Within DFT (r2SCAN), K₃GdF₆ in No. 14 (remark: the magnetic order is undecided) is found to have a max. atomic moment of 6.83 μB, a magnetization of 0.43 T and an energy of the lowest non-ferromagnetic order relative to the ferromagnetic state of 0.0 meV per magnetic atom.

CaRh₃Si₂ in No. 74 was studied in DFT (r2SCAN), where its volume equals 15.9 A^3/atom.

TlInSnS4 in Pmma was studied in DFT (r2SCAN), where its magnetic moment per atom equals 0.00 μB per atom.

Within DFT (r2SCAN), Rb2NaLaP2 in Ibam is found to have a volume of 34.2 A^3/atom.

Ca₂BiO₂(AsO₄) in No. 63 was studied in DFT (r2SCAN), where its formation energy per atom equals -2.25 eV per atom.

NbMoB₂ in No. 38 was studied in DFT (PBE), where its volume equals 10.9 A^3/atom.

Within DFT (r2SCAN), famatinite Cu3SbS4 in I-42m is found to have a shear modulus G of 30 GPa and a Young's modulus of elasticity of 80 GPa.

LaMnFeP₂ in No. 119 was studied in DFT (r2SCAN), where its formation energy per atom equals -0.96 eV per atom.

boric oxide in No. 63 (spin-paired calculation) was studied in r²SCAN+rVV10, where its incompressibility equals 60 GPa. When B2O3 (amorphous, glass) is measured, the bulk modulus is 14.2 GPa (ultrasonic).

Within TASK, Li₄TiS₄ in No. 121 is found to have a calculated Eg,dir^TASK − Eg,fund^TASK of 0.29 eV.

Within hybrid DFT (HSE06), PdSeS in No. 29 is found to have a calculated direct band gap of 1.50 eV. Measurements on PdSeS (alloy, Pbca) find a band gap of 0.65 eV.

Within r²SCAN+D4, GeNBr in No. 29 is found to have a magnetic moment per atom of 0.00 μB per atom.

Within DFT (PBE), actinium sesquioxide in No. 164 is found to have a magnetic moment per atom of 0.00 μB per atom.

Within DFT (r2SCAN), LiCuF4 in P21/c is found to have a max. atomic moment of 1.16 μB, a magnetization of 0.00 T and an energy of the lowest non-ferromagnetic order relative to the ferromagnetic state of -102.6 meV per magnetic atom.

Within DFT (PBE), manganese fluorotitanate in No. 148 is found to have a max. atomic moment of 4.16 μB, a magnetization of 0.00 T and an energy of the lowest non-ferromagnetic order relative to the ferromagnetic state of -6 meV per magnetic atom.

PdZn2 in P6222 was studied in DFT (r2SCAN), where its magnetic moment per atom equals 0.00 μB per atom.

Rb2CrF6 in P-3m1 was studied in r²SCAN+U, where its volume equals 15.6 A^3/atom. Experimentally, Rb2CrF6 (Fm-3m) has a volume of 17.20 Å³/atom (diffraction).

Within hybrid DFT (HSE06), AgSH in P213 is found to have a calculated direct band gap of 3.03 eV.

Within DFT (r2SCAN), PdTiTeO₆ in No. 149 is found to have a formation energy per atom of -1.59 eV per atom.

UO₂Cl in No. 12 was studied in r²SCAN+rVV10, where its shear modulus G equals 34 GPa and its Young's modulus of elasticity equals 85 GPa.

Within DFT (r2SCAN), Co₂Rh₄ZnGa in No. 166 is found to have a max. atomic moment of 2.30 μB, a magnetization of 0.76 T, a magnitude of the spin polarisation P at the Fermi energy of 86 % and an energy of the lowest non-ferromagnetic order relative to the ferromagnetic state of 23 meV per magnetic atom.

ordered Na₀.₂Li₀.₈F in No. 139 was studied in DD-r²SCANH, where its DD-r²SCANH direct–fundamental gap difference Eg,dir − Eg equals 0.00 eV.

Li₂HfVO₄ in No. 2 was studied in DFT (r2SCAN), where its max. atomic moment equals 2.00 μB, its magnetization equals 0.00 T and its energy of the lowest non-ferromagnetic order relative to the ferromagnetic state equals -212 meV per magnetic atom.

Within r²SCAN+rVV10, KF₂ in No. 166 is found to have a magnetic moment per atom of 0.33 μB per atom.

Within DFT (r2SCAN), Ce₂FeGa₆ in No. 225 is found to have a max. atomic moment of 2.63 μB, a magnetization of 0.04 T, a magnitude of the spin polarisation P at the Fermi energy of 40 % and an energy of the lowest non-ferromagnetic order relative to the ferromagnetic state of -16 meV per magnetic atom.

Within r²SCAN+rVV10, tin dichloride in No. 82 is found to have a volume of 36.2 A^3/atom. In the lab, SnCl2 (Pnma) shows a volume of 26.49 Å³/atom (diffraction).

Within hybrid DFT (HSE06), Hf₃GeO₈ in No. 29 is found to have a calculated band gap Eg of 6.12 eV.

Within DFT (r2SCAN), ordered RuGa₀.₅Al₁.₅ in No. 5 is found to have a shear modulus G of 111.7 GPa and a Young's modulus of elasticity of 279 GPa.

potassium trichloronickelate(II) in No. 140 was studied in r²SCAN+U+rVV10, where its max. atomic moment equals 1.64 μB, its magnetization equals 0.00 T and its energy of the lowest non-ferromagnetic order relative to the ferromagnetic state equals -116 meV per magnetic atom.

Ti4Nb2C3Cl6 in C2/m was studied in r²SCAN+D4, where its formation energy per atom equals -1.53 eV per atom.

Lu₂Ti₂O₅Se₂ in No. 139 was studied in hybrid DFT (HSE06), where its calculated direct band gap equals 1.27 eV, its mass per unit volume equals 6.70 g/cc and its E_compound − E_competing phases equals -1 meV atom⁻¹.

Pt₃BrCl₅ in No. 1 was studied in r²SCAN, on the structure from r²SCAN+rVV10, where its ε∞ (r2SCAN) equals 5.49.